{"compound": "monoclinic Cd₄ZnSeTe₄", "space_group": "Cm", "system": "(010) face, 6.7 Å film", "method": "HSE06", "computed smallest direct gap [eV]": 2.309}
{"compound": "rhombohedral BiSbSeTe₂", "space_group": "R3m", "system": "freestanding sheet, 3 layers", "method": "HSE06", "computed smallest direct gap [eV]": 0.740}
{"compound": "monoclinic HfZrSe₃Te", "space_group": "C2/m", "system": "freestanding sheet, 1 layer", "method": "HISS", "computed smallest direct gap [eV]": 0.918}
{"compound": "monoclinic Pb₂O₃", "space_group": "P2₁/c", "system": "(001) face, 10.8 Å film", "method": "HISS", "computed smallest direct gap [eV]": 2.456}
{"compound": "monoclinic Ca₂PbBr₆", "space_group": "C2/m", "method": "rVV10", "computed smallest direct gap [eV]": 3.226}
{"compound": "orthorhombic Ag₂SiS₃", "space_group": "Cmc2₁", "method": "HSE12s", "computed smallest direct gap [eV]": 2.976, "hole mass (harmonic mean over directions) [m_e]": 0.845}
{"compound": "rhombohedral LaTlSSe", "space_group": "R3m", "system": "(11-20) face, 8.6 Å film", "method": "HSE06", "computed smallest direct gap [eV]": 2.818}
{"compound": "monoclinic TiWO₅", "space_group": "Cm", "system": "(010) face, 5.7 Å film", "method": "HSE06", "computed smallest direct gap [eV]": 3.758}
{"compound": "orthorhombic YNbN₂O", "space_group": "Pmc2₁", "system": "(010) face, 6.2 Å film", "method": "HISS", "computed smallest direct gap [eV]": 3.419}
{"compound": "monoclinic ScSe₂", "space_group": "C2/m", "system": "(001) face, 5.2 Å film", "method": "HSE06", "computed smallest direct gap [eV]": 2.085}
{"compound": "SrAl2Te4", "space_group": "P4/nbm", "system": "(101) surface, 7.7 Å film", "method": "r2SCAN+rVV10", "computed smallest direct gap [eV]": 2.199}
{"compound": "monoclinic Mo₅S₇SeTe₂", "space_group": "Cm", "system": "freestanding sheet, 2 layers", "method": "HSE06+D3(BJ)", "computed smallest direct gap [eV]": 1.797}
{"compound": "monoclinic Ag₂SiTe₃", "space_group": "Cc", "system": "(010) face, 19.9 Å film", "method": "HSE06", "computed smallest direct gap [eV]": 1.376}
{"compound": "orthorhombic Ca₄AuSnN₂", "space_group": "Amm2", "system": "(110) face, 5.7 Å film", "method": "PBEsol", "computed smallest direct gap [eV]": 0.224}
{"compound": "rhombohedral CsO₃Br", "space_group": "R3m", "system": "(11-20) face, 12.9 Å film", "method": "MS1", "computed smallest direct gap [eV]": 5.036}
{"compound": "orthorhombic Sr₃AsBi", "space_group": "Pmmn", "system": "(100) face, 4.8 Å film", "method": "r2SCAN+SOC", "computed smallest direct gap [eV]": 0.185}
{"compound": "Ag2GeS3", "space_group": "P21/c", "system": "(001) surface, 11.7 Å film", "method": "HSE06", "computed smallest direct gap [eV]": 2.821, "measured": "bulk Ag2GeS3 (Cmc21): smallest direct gap 2.13 eV (powder, UV-vis diffuse reflectance)"}
{"compound": "Cd4S3Se", "space_group": "Pmn21", "system": "(110) surface, 10.9 Å film", "method": "WC", "computed smallest direct gap [eV]": 1.522}
{"compound": "tetragonal Al₂SiTe", "space_group": "I-42d", "system": "(110) face, 14.7 Å film", "method": "HSE06", "computed smallest direct gap [eV]": 1.312}
{"compound": "cubic CsVCl₆", "space_group": "F-43m", "system": "(110) face, 17.7 Å film", "method": "HISS", "computed smallest direct gap [eV]": 2.518}
{"compound": "hexagonal Ga₂AlSb₃", "space_group": "P6₃mc", "system": "(10-10) face, 11.2 Å film", "method": "r2SCAN", "computed smallest direct gap [eV]": 0.743}
{"compound": "monoclinic Cs₂Li₃Br₅", "space_group": "C2/m", "method": "HISS+SOC", "computed smallest direct gap [eV]": 5.923}
{"compound": "monoclinic KHgSe", "space_group": "C2/m", "system": "(001) face, 21.7 Å film", "method": "LDA", "computed smallest direct gap [eV]": 0.819}
{"compound": "Sc2TiO5", "space_group": "Cmcm", "system": "(001) surface, 15.0 Å film", "method": "HSE03", "computed smallest direct gap [eV]": 4.722}
{"compound": "Ba2Bi2O2Te3", "space_group": "C2/m", "method": "HSE06", "computed smallest direct gap [eV]": 1.763, "hole mass (harmonic mean over directions) [m_e]": 0.315}
{"compound": "rhombohedral In₂O₃", "space_group": "R-3", "method": "HSE06", "computed smallest direct gap [eV]": 2.787, "measured": "In2O3 (bixbyite, Ia-3): band gap 2.9 eV (direct)"}
{"compound": "monoclinic SrGeSe₃", "space_group": "C2/m", "method": "LDA", "computed smallest direct gap [eV]": 1.128}
{"compound": "YInSe2", "space_group": "R3m", "system": "(11-20) surface, 8.1 Å film", "method": "HISS", "computed smallest direct gap [eV]": 2.242}
{"compound": "trigonal RbNaPb₂As₂", "space_group": "P3m1", "system": "(11-20) face, 10.7 Å film", "method": "MS1", "computed smallest direct gap [eV]": 0.439}
{"compound": "trigonal Hg₂ZnTe₃", "space_group": "P3m1", "method": "HSE12s", "computed smallest direct gap [eV]": 0.533}
{"compound": "rhombohedral InGa₃N₂As₂", "space_group": "R3m", "system": "(11-20) face, 3.6 Å film", "method": "HSE06", "computed smallest direct gap [eV]": 2.452}
{"compound": "tetragonal Ag₂HgI₄", "space_group": "I-42m", "system": "(101) face, 17.0 Å film", "method": "LDA", "computed smallest direct gap [eV]": 1.463, "measured": "Ag2HgI4 (I-4): band gap 2.45 eV (nanostructure, diffuse reflectance)"}